NdCoO3 (Pm-3m): theory against experiment

Lattice constant a. Calculations give 3.713 Å with GGA-PBEsol. Measurements give 3.777 Å (perovskite) and 3.77 Å (diffraction).

Volume. Calculations give 10.88 Å³/atom with PET-OMat-S (machine-learned potential) and 10.24 Å³/atom with GGA-PBEsol. Measurements give 10.72 Å³/atom (diffraction).